C4 Si1 Ti2 V1 [No. 156] by HSE => calculated band gap 0.0 eV
Pt3 S6 Se2 Sn1 [No. 156] by DSH => calculated band gap 1.0 eV
Cd2 Hg3 S5 [No. 160] by r²SCAN => calculated band gap 0.3 eV
Co2MnNiB2 [Fmm2] by HSE => calculated band gap 0.0 eV
rock-salt CsF [Fm-3m], +1.5% biaxial strain in the (001) plane by r2SCAN+SOC => calculated band gap 5.9 eV; vs expt.: unstrained CsF (rocksalt, Fm-3m): band gap = 9.9 eV
O4 Sn3 Zn1 [No. 38] by MS0 => calculated band gap 0.8 eV
Ba5 Mg1 [No. 189] by HSE => calculated band gap 0.0 eV
Mg2 O4 Si1 [No. 164], +1% biaxial strain in the (0001) plane by HSE => calculated band gap 6.6 eV; vs expt.: unstrained Mg2 O4 Si1 (forsterite, Pnma): band gap = 7.8 eV
Bi1 Ga1 O3 [No. 26] by HSE => calculated band gap 3.7 eV
O4 Ra3 Sr3 Te2 [No. 2] by LC-ωPBE => calculated band gap 7.2 eV
K2ScInCl6 [R-3] by DD-r2SCANH => calculated band gap 5.3 eV
TaIrGa5 [P4/mmm], on the lattice of ZrIrGa5 by r2SCAN+SOC => calculated band gap 0.0 eV
Ni1 Pd8 Ru1 V2 [No. 12] by HISS => calculated band gap 0.0 eV
Co2 Ge2 Sr1 [No. 69] by HSEsol => calculated band gap 0.0 eV
Cu1 Ir2 [No. 139] by r²SCAN => calculated band gap 0.0 eV
Ga3 In1 Se1 Te3 [No. 156], +0.75% biaxial strain in the (0001) plane by r2SCAN+rVV10 => calculated band gap 0.6 eV
Ac1 Lu1 Na2 Te4 [No. 10] by MN15 => calculated band gap 3.2 eV
Cd4 Mg1 S2 Se3 [No. 160] by DSH+SOC => calculated band gap 2.2 eV
Pb2 S3 [No. 166], on the lattice of Sn2S3 by r2SCAN+rVV10 => calculated band gap 0.0 eV
ZnS [P3m1], +3.6% shear strain between [0001] and [1-100] by HSE => calculated band gap 3.3 eV; vs expt.: unstrained ZnS (β, F-43m): band gap = 3.6 eV (0 K)
Al1 As1 Ga4 Sb4 [No. 44] by TPSSh => calculated band gap 0.8 eV
C2 La1 Rh1 [No. 38] by HSE => calculated band gap 0.0 eV
Mg2 Sn1 Te5 Zn2 [No. 44] by r²SCAN => calculated band gap 1.2 eV
SrCaAl2Si2O8F2 [C2], -2.25% biaxial strain in the (010) plane, other dimensions held by GW (G₀W₀@r2SCAN) => calculated band gap 8.5 eV
Al1 As1 [No. 136] by DD-r2SCANH => calculated band gap 2.3 eV; vs expt.: Al1 As1 (F-43m): band gap = 2.16 eV
Ba1 C8 Sr3 [No. 5] by evGW0@r2SCAN => calculated band gap 4.6 eV
Hg1 Pb4 S5 [No. 79] by HSE => calculated band gap 1.1 eV
NaSe3 [Imm2] by HSE => calculated band gap 0.0 eV
SbSO [I4/mmm], -1% uniaxial strain along [110] by HSE (remark: doubtful) => calculated band gap 0.4 eV
Hf4 S6 Se4 Zr1 [No. 156] by BEEF-vdW => calculated band gap 0.7 eV
As2 Ba1 Ir2 [No. 139] by DFT-LDA => calculated band gap 0.0 eV
Cs2 F6 Ge1 [No. 225] by HSE06@PBE => calculated band gap 8.7 eV